{"compound": "tetragonal HfCo₂Cu", "space_group": "#123", "method": "GGA-PBEsol", "volume [Å³/atom]": 13}
{"compound": "rhombohedral KAgF₆", "space_group": "#166", "system": "at 3 GPa", "method": "SCAN+rVV10", "volume [Å³/atom]": 13}
{"compound": "tetragonal VCo₃Al₂", "space_group": "#123", "system": "+1.2% uniaxial strain along [001]", "method": "GGA-PBEsol", "volume [Å³/atom]": 11}
{"compound": "monoclinic HfZrCl₄", "space_group": "#6", "method": "rev-vdW-DF2", "volume [Å³/atom]": 21}
{"compound": "orthorhombic WB₂", "space_group": "#59", "method": "LDA", "volume [Å³/atom]": 9, "expt.": "WB2 (P6/mmm): volume 8.03 Å³/atom (diffraction)"}
{"compound": "monoclinic Sr₄HfPbO₈", "space_group": "#10", "method": "r²SCAN", "volume [Å³/atom]": 15}
{"compound": "rhombohedral Sb2Te3", "space_group": "R-3m", "method": "vdW-DF2", "volume [Å³/atom]": 38, "expt.": "volume 31.97 Å³/atom (302 K, diffraction)"}
{"compound": "CsCl-type RhIn", "space_group": "#221", "system": "+1.6% biaxial strain in the (110) plane", "method": "PET-OMat-S (machine-learned potential)", "volume [Å³/atom]": 17, "expt.": "unstrained RhIn (Pm-3m): volume 16.32 Å³/atom (diffraction)"}